DFT results

At the PBEsol level, trigonal ZrNbCSi (P-3m1, trigonal) (on the lattice of ZrNbCGe) shows a phonon-limited in-plane resistivity ρ$_{ab}$ at 300 K of 22.47 μΩ-cm, a ρ$_c$ (phonon-limited, 300 K) of 35.14 μΩ-cm, a λ of 0.402 and a mean free path l$_e$ of conduction electrons at 300 K of 6.793 nm.

According to r2SCAN, Pd5AgSe (P4/mmm) has a phonon-limited in-plane resistivity ρ$_{ab}$ at 300 K of 13.97 μΩ-cm, a ρ$_c$ (phonon-limited, 300 K) of 10.05 μΩ-cm, a λ of 0.212 and a mean free path l$_e$ of conduction electrons at 300 K of 12.61 nm.

According to r2SCAN, trigonal Cu$_3$Te$_2$ (P-3m1, trigonal) has a phonon-limited in-plane resistivity ρ$_{ab}$ at 300 K of 17.89 μΩ-cm, a ρ$_c$ (phonon-limited, 300 K) of 26.46 μΩ-cm, a λ of 0.317 and a mean free path l$_e$ of conduction electrons at 300 K of 9.229 nm.

According to PBEsol, T′-phase La$_2$CuO$_4$ (+1% biaxial strain in the (001) plane) has a phonon-limited in-plane resistivity ρ$_{ab}$ at 300 K of 23.34 μΩ-cm, a λ of 0.201 and a mean free path l$_e$ of conduction electrons at 300 K of 11.15 nm.

According to r2SCAN, rhombohedral BaSrPdZn (R3m, rhombohedral) (on the lattice of BaSrPdAl) has a phonon-limited in-plane resistivity ρ$_{ab}$ at 300 K of 35.09 μΩ-cm, a ρ$_c$ (phonon-limited, 300 K) of 39.23 μΩ-cm, a λ of 0.233 and a mean free path l$_e$ of conduction electrons at 300 K of 8.647 nm.

According to PBEsol, fcc Ir (Fm-3m) (-1.5% uniaxial strain along [111]) has a phonon-limited in-plane resistivity ρ$_{ab}$ at 300 K of 4.138 μΩ-cm, a ρ$_c$ (phonon-limited, 300 K) of 4.201 μΩ-cm, a λ of 0.389 and a mean free path l$_e$ of conduction electrons at 300 K of 9.454 nm. Measurements on unstrained Ir (Fm-3m) find a resistivity of 5.3 μΩ cm (293 K) and an electron–phonon coupling constant of 0.34 (by McMillan's formula, inverted McMillan formula from Tc and the Debye temperature). Measurements on unstrained Ir (ccp, Fm-3m) find a resistivity of 4.71 μΩ cm (273 K).

At the r2SCAN level, Pt2CdCu (P4mm) (on the lattice of Pt2AuCu) shows a phonon-limited in-plane resistivity ρ$_{ab}$ at 300 K of 4.884 μΩ-cm, a λ of 0.219 and a mean free path l$_e$ of conduction electrons at 300 K of 16.26 nm.

At the r2SCAN level, trigonal Ti$_2$S (P-3m1, trigonal) shows a phonon-limited in-plane resistivity ρ$_{ab}$ at 300 K of 47.64 μΩ-cm, a ρ$_c$ (phonon-limited, 300 K) of 22.79 μΩ-cm, a λ of 0.142 and a mean free path l$_e$ of conduction electrons at 300 K of 9.517 nm. Experimentally, Ti2S (Pnnm) has a resistivity of 300 μΩ cm (293 K).

According to r2SCAN, hexagonal Ni$_2$SnSb (P-6m2, hexagonal) (+1.2% biaxial strain in the (0001) plane) has a phonon-limited in-plane resistivity ρ$_{ab}$ at 300 K of 5.996 μΩ-cm, a ρ$_c$ (phonon-limited, 300 K) of 15.07 μΩ-cm, a λ of 0.260 and a mean free path l$_e$ of conduction electrons at 300 K of 13.82 nm.

According to r2SCAN, tetragonal AuCu$_2$Zn (I-4m2, tetragonal) has a phonon-limited in-plane resistivity ρ$_{ab}$ at 300 K of 4.464 μΩ-cm, a ρ$_c$ (phonon-limited, 300 K) of 3.772 μΩ-cm, a λ of 0.267 and a mean free path l$_e$ of conduction electrons at 300 K of 19.19 nm.

At the r2SCAN level, trigonal Cu$_2$AuIn$_2$ (P3m1, trigonal) (on the lattice of Ni2AuIn2) shows a phonon-limited in-plane resistivity ρ$_{ab}$ at 300 K of 5.655 μΩ-cm, a ρ$_c$ (phonon-limited, 300 K) of 9.172 μΩ-cm, a λ of 0.275 and a mean free path l$_e$ of conduction electrons at 300 K of 18.68 nm.

At the r2SCAN level, trigonal CaLaAl$_2$Si$_2$ (P-3m1, trigonal) shows a phonon-limited in-plane resistivity ρ$_{ab}$ at 300 K of 48.76 μΩ-cm, a ρ$_c$ (phonon-limited, 300 K) of 86.96 μΩ-cm, a λ of 0.676 and a mean free path l$_e$ of conduction electrons at 300 K of 4.274 nm.

According to r2SCAN, VAlC2 (P3m1) has a phonon-limited in-plane resistivity ρ$_{ab}$ at 300 K of 37.52 μΩ-cm, a ρ$_c$ (phonon-limited, 300 K) of 34.88 μΩ-cm, a λ of 0.405 and a mean free path l$_e$ of conduction electrons at 300 K of 6.275 nm.

At the PBEsol level, CsCl-type RuAl (-1.2% uniaxial strain along [001]) shows a phonon-limited in-plane resistivity ρ$_{ab}$ at 300 K of 6.513 μΩ-cm, a ρ$_c$ (phonon-limited, 300 K) of 6.446 μΩ-cm, a λ of 0.357 and a mean free path l$_e$ of conduction electrons at 300 K of 9.088 nm. Experimentally, unstrained RuAl (Pm-3m) has a resistivity of 14.3 μΩ cm (polycrystal, 300 K, van der Pauw).

At the r2SCAN level, rhombohedral Ti$_2$CO (R3m, rhombohedral) (remark: doubtful) shows a phonon-limited in-plane resistivity ρ$_{ab}$ at 300 K of 31.86 μΩ-cm, a ρ$_c$ (phonon-limited, 300 K) of 71.26 μΩ-cm, a λ of 0.161 and a mean free path l$_e$ of conduction electrons at 300 K of 10.52 nm.

According to r2SCAN, fluorite-type CoSi$_2$ (Fm-3m, cubic) (+2% biaxial strain in the (001) plane) has a phonon-limited in-plane resistivity ρ$_{ab}$ at 300 K of 9.566 μΩ-cm, a ρ$_c$ (phonon-limited, 300 K) of 10.40 μΩ-cm, a λ of 0.411 and a mean free path l$_e$ of conduction electrons at 300 K of 10.23 nm. In the lab, unstrained CoSi2 (Fm-3m) shows a resistivity of 15 μΩ cm (single crystal, 298 K, high residual resistivity from defects).

At the r2SCAN level, rhombohedral BaCaCuAl (R3m, rhombohedral) shows a phonon-limited in-plane resistivity ρ$_{ab}$ at 300 K of 61.62 μΩ-cm, a ρ$_c$ (phonon-limited, 300 K) of 86.60 μΩ-cm, a λ of 0.499 and a mean free path l$_e$ of conduction electrons at 300 K of 4.712 nm.

According to PBEsol, hexagonal V$_2$NSb (P6$_3$/mmc, hexagonal) (on the lattice of V2NAs) has a phonon-limited in-plane resistivity ρ$_{ab}$ at 300 K of 59.35 μΩ-cm, a ρ$_c$ (phonon-limited, 300 K) of 40.36 μΩ-cm, a λ of 1.008 and a mean free path l$_e$ of conduction electrons at 300 K of 1.717 nm.

At the r2SCAN level, tetragonal Ca$_2$Ir$_2$AlSi (P4mm, tetragonal) shows a phonon-limited in-plane resistivity ρ$_{ab}$ at 300 K of 27.32 μΩ-cm, a ρ$_c$ (phonon-limited, 300 K) of 29.20 μΩ-cm, a λ of 0.240 and a mean free path l$_e$ of conduction electrons at 300 K of 8.042 nm.

At the PBEsol level, NbV3CN3 (P3m1) (on the lattice of NbW3CN3) shows a phonon-limited in-plane resistivity ρ$_{ab}$ at 300 K of 32.95 μΩ-cm, a ρ$_c$ (phonon-limited, 300 K) of 274.9 μΩ-cm, a λ of 0.321 and a mean free path l$_e$ of conduction electrons at 300 K of 3.912 nm.

According to PBEsol, rhombohedral TiAl$_4$ (R-3m, rhombohedral) has a phonon-limited in-plane resistivity ρ$_{ab}$ at 300 K of 11.29 μΩ-cm, a ρ$_c$ (phonon-limited, 300 K) of 48.09 μΩ-cm, a λ of 0.563 and a mean free path l$_e$ of conduction electrons at 300 K of 8.295 nm.

At the r2SCAN level, PdB3 (P-6m2) shows a phonon-limited in-plane resistivity ρ$_{ab}$ at 300 K of 38.58 μΩ-cm, a ρ$_c$ (phonon-limited, 300 K) of 9.327 μΩ-cm, a λ of 0.801 and a mean free path l$_e$ of conduction electrons at 300 K of 5.182 nm.

According to r2SCAN, W5Mo (P4/mmm) has a phonon-limited in-plane resistivity ρ$_{ab}$ at 300 K of 5.472 μΩ-cm, a ρ$_c$ (phonon-limited, 300 K) of 5.507 μΩ-cm, a λ of 0.278 and a mean free path l$_e$ of conduction electrons at 300 K of 17.07 nm.

According to PBEsol, Sr2Zn (I4/mcm) has a phonon-limited in-plane resistivity ρ$_{ab}$ at 300 K of 61.48 μΩ-cm, a ρ$_c$ (phonon-limited, 300 K) of 72.40 μΩ-cm, a λ of 0.465 and a mean free path l$_e$ of conduction electrons at 300 K of 4.320 nm.